Computed values

Ge<sub>2</sub>SSe [#31] by GLLB-SC → hole mass (harmonic mean over directions) 0.330 m_e
InAl<sub>5</sub>N<sub>5</sub>Sb [#156] by MACE-MPA-0 (machine-learned potential) → bulk modulus 107 GPa
Mn4SiGe3 [R3], -3% biaxial strain in the (11-20) plane by PBE (remark: doubtful: the run may have ended in a false, metastable or unconverged electronic or spin state) → volume 12 Å³ per atom
Pb2SnTiO6 [Amm2] by r2SCANh → theoretical band gap 3.3 eV
sphalerite-type cadmium telluride, +1% (110) biaxial strain by PBEsol → density 5.761 g/cm³, mean distance to the nearest neighbour 2.818 Å, shortest distance from Cd to its first shell of neighbours 2.818 Å, longest distance from Cd to its first shell of neighbours 2.826 Å, strain normal to the (110) plane -0.920 %; vs lab value: unstrained CdTe (zincblende, F-43m): density = 5.87 g/cm³
Sr2ScReO6 [Fm-3m], +1.5% biaxial strain in the (001) plane by optB86b-vdW (remark: doubtful) → spin polarisation near the Fermi level 27.77 %, largest spin moment on one atom 0.588 μB
tantalum diselenide (TaSe<sub>2</sub>), atomically thin sheet by PET-OMat-S (machine-learned potential) → formation energy -0.8 eV per atom
RuCo<sub>2</sub>PdSi<sub>8</sub> [#10] by PBE → density of states within about 0.4 eV of the Fermi level 0.345 states/eV per atom
orthorhombic copper germanium selenide, +1% (001) biaxial strain by PBEsol (remark: doubtful) → mean in-plane stress, positive in tension 0.672 GPa
SnGe<sub>5</sub>N<sub>8</sub> [#166], -2.4% (11-20) biaxial strain by r2SCAN (remark: doubtful) → hole mass (harmonic mean over directions) 1.057 m_e
Al3N2P [P3m1] by r2SCAN (remark: doubtful: the result may have an error that comes from the set-up or the analysis) → mean distance from the Al site to its first shell of neighbours 2.021 Å
FeCoB [#46], -0.75% (001) biaxial strain by MACE-MPA-0 (machine-learned potential) → volume 9 Å³ per atom
Mg<sub>2</sub>OsH<sub>6</sub> [#225], +1.5% (111) biaxial strain by PBEsol → static dielectric constant 17
CdCuSb [F-43m], on the lattice of MgCuSb by PET-OMat-S (machine-learned potential) → shear modulus (Hill average) 32.07 GPa, Young's modulus (Hill average) 86.82 GPa, elastic constant C11 140.6 GPa, elastic constant C12 78.07 GPa, elastic constant C44 32.61 GPa, Poisson's ratio (Hill average) 0.354
Fe2CoPt3Ni2 [Pmmm] by LAK → magnetic moment 1.4 μB per atom
wurtzite aluminum nitride, ε_[0001] = -1%, uniaxial by PBE+D2 → volume 10 Å³ per atom; vs lab value: unstrained AlN (P63mc): volume = 10.43 Å³/atom (diffraction)
InB<sub>3</sub>P<sub>4</sub> [#160], under 3 GPa by PBE → density of states within about 0.2 eV of the Fermi level 0.201 states/eV per atom
HgMnF4 [P-43m], on the lattice of InMnF4 by PBEsol → magnetic moment 0.0 μB per atom
Hf2Zr2SnS10 [P-3m1], +1.5% biaxial strain in the (0001) plane by PBEsol → hole mass (harmonic mean over directions) 0.630 m_e
MnPtCo<sub>2</sub> [#99] by optB88-vdW → density of states within about 0.2 eV of the Fermi level 1.228 states/eV per atom, spin polarisation near the Fermi level -18.78 %, largest spin moment on one atom 3.190 μB
Sn<sub>4</sub>S<sub>5</sub>Se<sub>3</sub> [#156] by HSE06@PBE → theoretical smallest direct gap 1.615 eV; vs lab value: SnS1.25Se0.75 (alloy, P-3m1): optical gap = 1.71 eV (300 K, piezoreflectance)
cubic VFeSb by LDA → formation energy -0.3 eV per atom
B2 NiMn [Pm-3m] by LDA → volume 11 Å³ per atom; vs lab value: volume = 13.23 Å³/atom (diffraction)
iron palladium (FePd) [#166] by revTPSS → density of states within about 0.2 eV of the Fermi level 0.928 states/eV per atom, mean Fermi velocity 3.722 10⁵ m/s, spin polarisation near the Fermi level -69.25 %, largest spin moment on one atom 2.981 μB; vs lab value: FePd (CuAu (L1_0) type, ordered, P4/mmm): ordered moment = 2.9 μB (for Fe, extrapolated to 0 K, neutron diffraction and magnetization)